First-principles data

When SeTeZn2 (Pmmm) is calculated with vdW-DF-cx, the average volume per atom is 21 Å³ per atom. We ran PET-OMAD-S (machine-learned potential) on alpha-LiNOSi (-2.4% uniaxial strain along [010]) and found that its average volume per atom is 10 Å³ per atom. When GeO8SiZr2 (R3m) is calculated with PET-OMat-S (machine-learned potential), the average volume per atom is 25 Å³ per atom. We ran GFN1-xTB (tight binding) on GeN8Si5 (I-4) (+2% biaxial strain in the (001) plane) and found that its average volume per atom is 11 Å³ per atom. When MoTa (Cmmm) (+1.5% biaxial strain in the (100) plane) is calculated with EAM (force field), the average volume per atom is 17 Å³ per atom. We ran AM05 on cubic perovskite AlBiO3 (at 2.5 GPa) and found that its average volume per atom is 10 Å³ per atom. We ran DFT-r2SCAN on fluorite-type F2Mg and found that its average volume per atom is 10 Å³ per atom. Experiment gives F2Mg (P42/mnm) a volume of 10.87 Å³/atom (diffraction). When zinc blende CdTe (F-43m) is calculated with Stillinger-Weber (force field), the average volume per atom is 34 Å³ per atom. In experiments on it, the volume is 34.01 Å³/atom (diffraction).